Calculated properties

crystal & symmetry & method & remark & result & lab value \\
\hline
orthorhombic GeSe & - & PBE & - & energy of formation -0.2 eV per atom & formation enthalpy -50.3 kJ/mol, or -0.26066 eV/atom (298.15 K) \\
rock-salt CrN & - & r2SCANh & - & computed band gap 1.2 eV & - \\
L12 PdAu3 & Pm-3m & MACE-MPA-0 (a learned potential that was trained on PBE), at its own relaxed structure and not DFT's & - & volume 17 Å³ per atom & - \\
Os₄EuSb₁₂ & Im3̄ & r²SCAN & - & volume 24 Å³ per atom & - \\
YLF (YLiF₄) & - & r2SCAN+D3 & the highest polar mode's & TO phonon at Γ 464 cm⁻¹ & - \\
α-NiS & P6₃/mmc & revPBE & - & energy of formation -0.2 eV per atom & formation enthalpy -92.8 kJ/mol (NiAs type, 298 K) \\
chalcostibite CuSbS₂ & Pnma & r2SCAN+rVV10 & with the DFT code's ε∞ & static permittivity 23 & static permittivity 100 (295 K, at 10 GHz, along chain axis) \\
Sn₃Ce & Pm3̄m & RPBE & - & isotropic shear modulus 29.5 GPa; isotropic Young's modulus 74.8 GPa; isotropic Poisson's ratio 0.268; elastic constant C11 80.3 GPa; elastic constant C12 40.4 GPa; elastic constant C13 40.4 GPa & Young's modulus 69 GPa (nanoindentation), C11 81 GPa \\
VTbO₄ & I4₁/amd & BLYP & - & isotropic shear modulus 48.2 GPa; isotropic Young's modulus 128 GPa; isotropic Poisson's ratio 0.323; elastic constant C11 215 GPa; elastic constant C12 39.0 GPa; elastic constant C13 77.7 GPa & C11 240 GPa, C12 55 GPa \\
CoPS₃ & C2/m & vdW-DF2 & in its own antiferromagnetic order & net moment 0.0 μB per atom & - \\
KSb₅S₈ & Pc & vdW-DF3-opt2 & - & lattice constant a 8.210 Å; lattice constant b 19.391 Å; lattice constant c 11.957 Å; cell angle β 131.53 degrees & - \\
TlBiTe2 & R-3m & vdW-DF3-opt2 & - & energy of formation -0.3 eV per atom & - \\